With LAK, we obtain for tetragonal CaCdSn2 [P4/mmm] (remark: doubtful) a ⟨vF⟩ of 7.497 10⁵ m/s. With DFT-PBE, we obtain for monoclinic In2GeSiO7 [Cm] an enthalpy of formation of -1.8 eV atom⁻¹. With DFT-PBE, we obtain for zinc-blende GaAs [F-43m] (+2% uniaxial strain along [111]) a lowest q = 0 optical phonon frequency ν_opt (minus sign if imaginary) of 246.8 cm^-1. With DFT-PBE, we obtain for rock-salt RbF [Fm-3m] (remark: without LO-TO splitting) a highest Γ-point phonon frequency of 134 cm^-1. As measured, it has a highest zone-centre phonon of 156 cm⁻¹ (far-infrared reflection). Calculations on rhombohedral CdZnSn2O6 [R3] (+4.5% shear strain between [11-20] and [0001]) with DFT-PBE yield a mean nearest-neighbour distance of 2.079 Å, a minimum distance from O to its nearest neighbors of 2.051 Å and a longest O–neighbour distance in the first coordination sphere of 2.481 Å. With DFT-PBEsol, we obtain for Ge7Si9 [Pm] (+1.2% biaxial strain in the (010) plane) a cell volume per atom of 22 A^3/atom. With DFT-PBE, we obtain for HfSiC2 [P3m1] a lowest q = 0 optical phonon frequency ν_opt (minus sign if imaginary) of 31.87 cm^-1. Calculations on trigonal Al2NP [P3m1] with DFT-PBEsol yield a bulk modulus of 112 GPa. Calculations on rhombohedral BiOF [R-3m] with DFT-r2SCAN yield an enthalpy of formation of -1.9 eV atom⁻¹. Calculations on hexagonal LiTlIn2C2 [P-6m2] with DFT-PBEsol yield an enthalpy of formation of 0.4 eV atom⁻¹. Calculations on tetragonal CrTaO4 [I41md] (+2.4% biaxial strain in the (110) plane) with PBE+U yield a net magnetization of 0.5 μB per atom. With DFT-PBEsol, we obtain for Ba3Sn2Te7 [I4/mmm] a cell volume per atom of 36 A^3/atom. With DFT-PBEsol, we obtain for orthorhombic TiWO5 [Amm2] (+2.25% shear strain between [100] and [010]) an average DOS within approximately ±0.2 eV of the Fermi level of 0.087 states/eV per atom, an energy relative to the unstrained structure of 1.325 meV atom⁻¹ and a shear stress τ of 1.452 GPa. With MACE-MPA-0 (machine-learned potential), we obtain for tetragonal MoNi [P4/mmm] (+1.6% biaxial strain in the (001) plane, other dimensions held) (remark: without LO-TO splitting) a highest Γ-point phonon frequency of 170 cm^-1. Calculations on YGa2 [P6/mmm] (-3% uniaxial strain along [0001]) with MACE-MPA-0 (machine-learned potential) yield a cell volume per atom of 21 A^3/atom. Experimentally, unstrained YGa2 (P6/mmm) has a volume of 21.10 Å³/atom (diffraction). Calculations on trigonal NbCrC [P3m1] with DFT-PBEsol yield a (ρλ)_avg over directions of 12.07 10⁻¹⁶ Ω m², an ab-plane ρ × λ of 12.01 10⁻¹⁶ Ω m², a ρλ along the c-axis of 12.19 10⁻¹⁶ Ω m², a Poisson's ratio (Voigt–Reuss–Hill average) of 0.276, a longitudinal sound velocity vl (polycrystalline) of 7.403 km s⁻¹ and a transverse elastic wave velocity in the polycrystal of 4.120 km s⁻¹. With GFN1-xTB (tight binding), we obtain for Ge3Si [Pmn21] (+0.75% uniaxial strain along [001]) a cell volume per atom of 24 A^3/atom. With DFT-PBE, we obtain for orthorhombic TmHo2Fe3Al8 [Immm] a length of lattice vector a of 4.290 Å, a length of lattice vector b of 9.432 Å and a c lattice constant of 12.15 Å. Calculations on rhombohedral Al2O3 [R3m] with DFT-PBE yield a theoretical direct gap Eg,dir of 3.978 eV. In the lab, Al2O3 (α, R-3c) shows a band gap of 8.7 eV (single crystal). With DFT-PBEsol, we obtain for CdHgTe2 [P3m1] a bulk modulus of 41 GPa. With DFT-PBE, we obtain for monoclinic TaNbAsP [Cm] (-1.5% biaxial strain in the (010) plane) a length of lattice vector a of 11.90 Å, a length of lattice vector b of 3.474 Å, a c lattice constant of 6.663 Å, a crystal density of 9.540 g/cm^3, a mean nearest-neighbour distance of 2.546 Å and a minimum distance from As to its nearest neighbors of 2.597 Å. With DFT-PBEsol, we obtain for trigonal Ge3C [P3m1] an enthalpy of formation of 0.6 eV atom⁻¹. With DFT-PBEsol, we obtain for tetragonal WCrO6 [I4/mmm] (at 7.5 GPa) (remark: doubtful) a length of lattice vector a of 5.153 Å, a c lattice constant of 14.76 Å, a crystal density of 5.624 g/cm^3, a mean nearest-neighbour distance of 1.769 Å and a ⟨dNN⟩ (Cr site, 6-fold coordination) of 1.776 Å. Calculations on hexagonal LiTaF3 [P63/mmc] (-2.4% uniaxial strain along [1-100]) with DFT-r2SCAN yield a cell volume per atom of 17 A^3/atom. With rVV10, we obtain for trigonal Ge3S4Se2 [P-3m1] a crystal density of 4.326 g/cm^3, a mean nearest-neighbour distance of 2.505 Å, a length of lattice vector a of 3.549 Å, a c lattice constant of 17.73 Å and a ⟨dNN⟩ (Ge site, 6-fold coordination) of 2.518 Å. Calculations on cubic perovskite CaTiO3 with DFT-PBE yield a theoretical bandgap of 1.9 eV. Experimentally, CaTiO3 (Pnma) has a band gap of 3.49 eV. With rVV10, we obtain for SnGeSeTe [R3m] (remark: without LO-TO splitting) a highest Γ-point phonon frequency of 163 cm^-1. Calculations on K6NBr3 [Fm-3m] with PET-MAD-S 1.6 (machine-learned potential) yield a cell volume per atom of 38 A^3/atom. With DFT-r2SCAN, we obtain for monoclinic ordered AlP0.8As0.2 [Cm] (remark: doubtful) a me* of 0.32 m0. With DFT (LDA), we obtain for a 2D slab of CuF2 (on the lattice of AgF2) a net magnetization of 0.2 μB per atom. With PET-OMat-S (machine-learned potential), we obtain for cubic ScLaCrGa6 [F-43m] (remark: without LO-TO splitting) a highest Γ-point phonon frequency of 262 cm^-1. Calculations on Bi [Im-3m] with r2SCAN+D3(BJ) yield an average DOS within approximately ±0.2 eV of the Fermi level of 0.618 states/eV per atom.